First-principles data

* WMoCSi [P3m1], ε_biax = -1% in the (0001) plane: PET-MAD-S 1.6 (machine-learned potential) volume per atom 12.4 Å³ per atom
* Ru2CoPdSi8 [R3m]: DFT (LDA) (remark: doubtful: it includes the strain energy of another functional's geometry) enthalpy of formation -0.39 eV/atom
* GaAlO3 [R-3c]: PW91 calculated electronic band gap 3.08 eV; vs experimental value: GaAlO3 (alloy, R-3c): band gap 6.45 eV (film, XPS energy-loss onset)
* Sc2O3 [R3m]: DFT-PBE calculated electronic band gap 2.95 eV; vs experimental value: Sc2O3 (Ia-3): band gap 6.0 eV (approximate)
* Cs2PbGeBr6 [P4/mmm], at the lattice parameters of Cs2PbGeI6: DFT (LDA) calculated min. direct gap 1.560 eV
* Ga2AlP2Sb [Imm2], ε_biax = -2.25% in the (001) plane: DFT-PBE (remark: doubtful) orientationally averaged effective hole mass (harmonic average) 0.172 m₀
* Al4As3Sb [Cm], +1.5% biaxial strain in the (010) plane: DFT-PBEsol volume per atom 24.9 Å³ per atom
* YGa3O6 [R3], -1% biaxial strain in the (0001) plane: DFT-PBE electron effective mass 0.29 m₀
* MoO3-II [P2_1/m], uniaxially strained by +0.8% along [010]: HSE06@PBE calculated electronic band gap 3.36 eV; vs experimental value: unstrained MoO3 (orthorhombic layer structure, Pbnm, Pnma): band gap 3.05 eV (298 K)
* Al2PSb [R3m]: DFT-r2SCAN a 4.113 Å, unit-cell parameter c 20.27 Å, volumetric mass density 3.467 g/cm³, average nearest-neighbor distance 2.453 Å, smallest first-neighbour distance of antimony 2.591 Å, distance from Sb to its farthest first-shell neighbor 2.659 Å
* LiAu2PbSn2 [R3m]: MACE-MPA-0 (machine-learned potential) G_VRH 13.22 GPa, E_VRH 36.30 GPa, C11 67.01 GPa, C12 36.91 GPa, C13 40.11 GPa, C33 61.10 GPa
* KPb2PCl2 [P-6m2], at 6 GPa: PET-MAD-S 1.6 (machine-learned potential) minimum optical phonon frequency ω_min at the Γ point (imaginary modes negative) 51.83 1/cm